{"formula": "La3N2Cl3", "sg": "Cmcm", "xc": "r2SCAN+rVV10", "E_f [eV/atom]": -2.32}
{"formula": "La2B4O9", "sg": "P-1", "xc": "DFT-r2SCAN", "ρ_calc [g/cm³]": 4.99, "signed distance to the hull of all other phases (positive above) [meV/atom]": 8, "cohesive energy [eV/atom]": 6.94}
{"formula": "Ti3TaIn2", "sg": "P4/mmm", "xc": "r2SCAN+rVV10", "ρ_calc [g/cm³]": 8.35, "signed distance to the hull of all other phases (positive above) [meV/atom]": 15, "cohesive energy [eV/atom]": 4.93, "DOS at E_F [per eV per atom]": 0.42}
{"formula": "Mo2BC", "sg": "Cmcm", "xc": "DFT-r2SCAN", "E_f [eV/atom]": -0.28}
{"formula": "MgCdSe2", "sg": "Pna21", "xc": "DFT-r2SCAN", "E_f [eV/atom]": -1.12}
{"formula": "LuGdO3", "sg": "Pnma", "xc": "DFT-HSE06", "computed E_g [eV]": 6.08}
{"formula": "SnBeAg2Te4", "sg": "I-4", "case": "elements: metals", "xc": "r2SCAN+rVV10", "minimum swap energy ΔE_swap over pairs of unlike atoms [eV]": 0.72}
{"formula": "RhNiAs6", "sg": "C2/m", "xc": "r2SCAN+rVV10", "average volume per atom [Å³/atom]": 18.5}
{"formula": "MgCd3C4O12", "sg": "R-3", "xc": "r2SCAN+rVV10", "ρ_calc [g/cm³]": 4.65, "signed distance to the hull of all other phases (positive above) [meV/atom]": 2, "cohesive energy [eV/atom]": 5.27}
{"formula": "Al4InLiS8 (100)", "sg": "F-43m", "xc": "DFT-r2SCAN", "E_surf [J m-2]": 0.38}
{"formula": "TiAlFeO5", "sg": "Cmc21", "xc": "r2SCAN+U", "shear modulus [GPa]": 87, "elastic modulus (E) [GPa]": 229}
{"formula": "Ti5P3", "sg": "P63/mcm", "xc": "DFT-r2SCAN", "E_f [eV/atom]": -1.21}
{"formula": "SnLa2Te", "sg": "C2/c", "xc": "DFT-r2SCAN", "net magnetization [Bohr magnetons per atom]": 0.00}
{"formula": "Zn2Fe6C", "sg": "Fm-3m", "xc": "DFT-r2SCAN", "ρ_calc [g/cm³]": 7.70, "signed distance to the hull of all other phases (positive above) [meV/atom]": 78, "cohesive energy [eV/atom]": 4.22, "DOS at E_F [per eV per atom]": 0.49}
{"formula": "Sm2C2Te", "sg": "C2/c", "case": "(31-1) surface", "xc": "DFT-r2SCAN", "E_surf [J m-2]": 0.58}
{"formula": "Ta2CTe2", "sg": "P-3m1", "xc": "DFT (LDA)", "average volume per atom [Å³/atom]": 18.7}
{"formula": "Y2MgTe4", "sg": "Imma", "xc": "DFT-HSE06", "computed direct band gap [eV]": 1.17, "computed energy gap including spin-orbit interaction [eV]": 0.84}
{"formula": "W7Ta", "sg": "Im-3m", "case": "interstitial bromine (Br_i)", "xc": "DFT-r2SCAN", "remark": "sensitive to the k-mesh", "Br–host binding energy for a single guest atom [eV]": -10.63}
{"formula": "Mo4Y2O15", "sg": "P21/c", "case": "gallium-for-yttrium substitution (Ga_Y)", "xc": "the study of a defect (r2SCAN, against HSE06's band edges, with one trapped carrier's self-interaction removed)", "E_f(defect) at E_F = (E_V + E_C)/2 for the most favorable chemical potentials [eV]": 1.39}
{"formula": "IrLaGe3 (110)", "sg": "I4mm", "xc": "DFT-r2SCAN", "work function φ [eV]": 4.01}
{"formula": "spinel Fe2CdO4", "xc": "r2SCAN+U", "average volume per atom [Å³/atom]": 11.9}
{"formula": "diopside (MgCaSi2O6)", "sg": "C2/c", "xc": "DFT-r2SCAN", "ε_STH − ε_VBM [eV]": 2.25, "energy gain upon hole self-trapping [eV]": 0.909}
{"formula": "In3Ag2K", "sg": "Cmcm", "xc": "DFT-r2SCAN", "net magnetization [Bohr magnetons per atom]": 0.00}
{"formula": "Al2MgCa4Si3O14", "sg": "P1", "xc": "DFT-r2SCAN", "average volume per atom [Å³/atom]": 12.6}
{"formula": "pyrochlore Y2Ti2O7", "sg": "Fd-3m", "case": "no spin", "xc": "r2SCAN+rVV10", "average volume per atom [Å³/atom]": 11.6, "experimental value": "Y2Ti2O7 (Fd-3m): volume 11.70 Å³/atom (293 K, diffraction)"}
{"formula": "1T'-TaTe2", "sg": "C2/m", "xc": "r2SCAN+rVV10", "average volume per atom [Å³/atom]": 26.8, "experimental value": "volume 26.32 Å³/atom (diffraction)"}
{"formula": "Ir7NiCo24Sc16", "sg": "C2/m", "xc": "DFT-r2SCAN", "ρ_calc [g/cm³]": 8.56, "signed distance to the hull of all other phases (positive above) [meV/atom]": 26, "cohesive energy [eV/atom]": 5.31, "DOS at E_F [per eV per atom]": 0.49}
{"formula": "GaF3", "sg": "C2/m", "xc": "DFT-r2SCAN", "ρ_calc [g/cm³]": 4.05, "cohesive energy [eV/atom]": 4.19, "experimental value": "GaF3 (R-3c): cohesive energy 4.35 eV per atom (heats of formation); GaF3 (rhombohedral, R-3c): density 4.47 g/cm³"}
{"formula": "Ba3OTe2", "sg": "P4/nmm", "xc": "r2SCAN+rVV10", "ρ_calc [g/cm³]": 4.90, "signed distance to the hull of all other phases (positive above) [meV/atom]": 175, "cohesive energy [eV/atom]": 4.63}
{"formula": "PtNiLa2 (010)", "sg": "Amm2", "xc": "RPBE", "S adsorption energy (RPBE) [eV]": -3.01}
{"formula": "Cr2AlBa2F11", "sg": "P32", "xc": "r2SCAN+U", "E_f [eV/atom]": -3.59}
{"formula": "β-Al9Mn3Si", "xc": "DFT-r2SCAN", "E_f [eV/atom]": -0.23}